Calculated properties

compound; space group; system; theory; result; measured
Al3 O7 Sb1; R3m; at the lattice parameters of Al3PO7; DD-r2SCANH; calculated smallest direct gap 4.907 eV; -
TiZrS2Se2; C2/m; -; HSE06+D3(BJ); calculated smallest direct gap 0.518 eV; -
C2H6Cl5SeTa; Cmc21; -; SCAN; calculated smallest direct gap 2.569 eV; -
Cs2ScAgH6; Fm-3m; -; BEEF-vdW; calculated smallest direct gap 2.308 eV; -
carbon dioxide; R-3c; at p = 1 GPa; LDA; calculated smallest direct gap 6.509 eV; -
lead hafnium oxide; Ima2; [001]–[010] shear strain: +1.5%; PBE0; calculated smallest direct gap 4.082 eV; unstrained PbHfO3 (perovskite, Pbam): band gap 3.4 eV (optical measurement)
Al3 As2 Ga1 P2; Amm2; -; GGA-PBEsol; calculated smallest direct gap 1.358 eV; -
Mg4 Pb1 S3 Se2; Imm2; at the lattice parameters of PbCd4S3Se2; HSE; "calculated smallest direct gap 2.587 eV; hole mass (harmonic mean over directions) 2.531 m_e"; -
Ag6PNbS8; P-4m2; -; LDA; calculated smallest direct gap 1.556 eV; -
strontium tungsten oxide; P2/c; +3% strain applied along the [001] axis; M05; calculated smallest direct gap 5.929 eV; -
As2 Ba4 N1 P1 Zn2; Pm; biaxially strained by -1.5% in the (001) plane, cell otherwise fixed; GW (G0W0 from HSE06); calculated smallest direct gap 1.254 eV; -
hafnium germanate; C2/m; -; SCAN; calculated smallest direct gap 4.389 eV; -